Calculated properties

Formula & Symmetry & System & observed & Method & Remark & Result \\
\hline
Ge3SiO8 & C2/m & neutral Si vacancy, 48-atom cell, from the pure elements & - & SevenNet-0 (machine-learned potential) & - & formation energy E$_{f}$ 14.74 eV \\
α-AlF3 & R-3c & neutral Al vacancy, 32-atom cell & - & DFT (LDA) & - & total magnetization of the cell 3 μB; largest local magnetic moment (spin contribution) 0.320 μB \\
ordered Hf$_{0.75}$Ti$_{0.25}$N & Pm$\bar{3}$m & niobium substituting for titanium, substituted fraction x = 1/4 & - & DFT (LDA) & - & density of states within about 0.4 eV of the Fermi energy 0.353 states/eV per atom \\
ordered In$_{0.4}$Ga$_{0.6}$P(010) surface & Cm & slab thickness = 8.0 Å & In0.4Ga0.6P (alloy, F-43m): band gap = 1.85 eV (approximate, 30-35 nm film made by In ion implantation into GaP(111) and annealing) & HSE06@PBE & - & calculated E$_{g}$^dir 2.191 eV \\
ordered Zr$_{0.5}$Ti$_{0.5}$O$_{2}$(010) surface & Pc & slab thickness = 14.9 Å & - & DFT (PBEsol) & - & E$_{vac}$ − E$_{VBM}$ 7.18 eV \\
In2Si2O7 & C2/m & neutral O vacancy (site 2 of 3), 33-atom cell & - & DFT (PBE) & - & avg. 1NN radial relaxation around the defect (+ outward, − inward) -0.335 angstrom; maximum displacement of a host atom from its unrelaxed position 0.336 angstrom \\
W3MoN4 & Pmn21 & - & - & DFT (LDA) & - & density of states within about 0.4 eV of the Fermi energy 0.501 states/eV per atom \\
HfSnS$_{4}$ & P3m1 & antimony substituting for tin, doped with 25% antimony & - & PBE0 & - & calculated largest spacing between adjacent energy levels near the Fermi level 0.315 eV; calculated energy gap between occupied and unoccupied states 0.000 eV \\
ordered LaCI$_{0.5}$Br$_{0.5}$ & Cm & 2D sheet, number of layers: 1 & - & PBE+D4 & - & calculated electronic band gap 0.00 eV \\
ordered Sn$_{0.25}$Si$_{0.75}$C & P$\bar{4}$3m & - & - & DFT (r2SCAN) & - & density 4.497 g/cm3; mean nearest-neighbour distance 1.940 angstrom; lattice parameter a 4.526 angstrom; average nearest-neighbor distance around Sn (CN = 4) 2.105 angstrom; average nearest-neighbor distance around Si (CN = 4) 1.916 angstrom \\
ordered Sc$_{0.5}$Al$_{0.5}$N & P3m1 & neutral antisite scandium on the aluminum sublattice, supercell size: 36 atoms, reference: pure elements & - & DFT (PBE) & doubtful: it includes the strain energy of another functional's geometry & formation energy E$_{f}$ -1.03 eV \\
WGeSi(100) surface & I4mm & slab thickness = 9.8 Å & - & optB88-vdW & - & work function φ 4.88 eV \\
RuCoSi$_{2}$(100) surface & P2$_{1}$ & slab thickness = 13.7 Å & - & DFT (PBEsol) & - & surface energy 2.69 J/m² \\
CoFe & Cmme & - & CoFe (Pm-3m): ordered moment = 2.9 μB (for Fe, ordered alloy, neutron diffraction and magnetometer) & PW91 & - & density of states within about 0.2 eV of the Fermi energy 1.085 states/eV per atom; average v$_{F}$ 2.836 10⁵ m/s; spin polarisation in the vicinity of the Fermi level -53.51 %; largest local magnetic moment (spin contribution) 2.439 μB \\
L12 Fe$_{3}$Ge & - & - & Fe3Ge (P63/mmc): volume = 12.21 Å³/atom (diffraction) & DFT (PBEsol) & - & volume per atom 11.6 Å^3/atom \\
Pd$_{3}$PtGe$_{2}$Si$_{2}$ & Pm & - & - & DFT (PBEsol) & - & volume per atom 15.3 Å^3/atom \\
ordered Sn$_{0.5}$Ge$_{0.5}$O$_{2}$ & I4$_{1}$md & - & - & HSE06@PBE & - & calculated electronic band gap 2.45 eV \\
La$_{2}$Ni$_{2}$In & P4/mbm & - & a = 7.645, c = 3.891 Å (tetragonal Mo2FeB2 type, single crystal, powder XRD) & DFT (PBEsol) & - & lattice parameter a 7.508 angstrom; unit-cell parameter c 3.824 angstrom; density 7.857 g/cm3; mean nearest-neighbour distance 2.780 angstrom; closest atom–atom distance 2.568 angstrom \\
δ-gallium selenide & - & 2D sheet, number of layers: 1 & GaSe (P63mc): band gap = 2.3 eV (film, 3 layers, 77 K, scanning tunnelling spectroscopy) & HSE06@PBE & - & calculated E$_{g}$^dir 2.937 eV \\
ordered Al$_{0.625}$In$_{0.125}$Ga$_{0.25}$N & Cm & - & - & DFT (PBEsol) & - & density 4.621 g/cm3; mean nearest-neighbour distance 1.913 angstrom; lattice parameter a 10.29 angstrom; unit-cell parameter b 6.359 angstrom; unit-cell parameter c 7.524 angstrom; conventional-cell β 133.0 ° \\
MoGeSi(110) surface & I4mm & slab thickness = 7.0 Å & - & optB88-vdW & - & work function φ 4.38 eV \\
In2GaAlO6 & P-6m2 & Mg substituting for In, 25% Mg & - & PBE+D3(BJ) & - & total magnetization of the cell 1 μB; largest local magnetic moment (spin contribution) 0.291 μB \\
stishovite (SiO2) & P42/mnm & (100) surface, 10.5 Å film & - & DFT (PBEsol) & - & mean nearest-neighbour distance 1.741 angstrom; height difference between the highest and lowest nuclei in the film 10.19 angstrom; closest atom–atom distance 1.692 angstrom \\
ordered CoSi$_{0.25}$Ge$_{0.75}$ & R3 & bismuth substituting for silicon, substituted fraction x = 1/4 & - & PW91 & doubtful: it includes the strain energy of another functional's geometry & energy of substitution 3.00 eV \\